LaRuSn3 (Pm-3n): theory against experiment

Band gap. Calculations give 0.00 eV with r²SCAN. Experiment gives 0 eV (Pr3Rh4Sn13 type, a metal, no gap).

Volume. Calculations give 23.69 Å³/atom with r²SCAN. Experiment gives 23.34 Å³/atom (diffraction).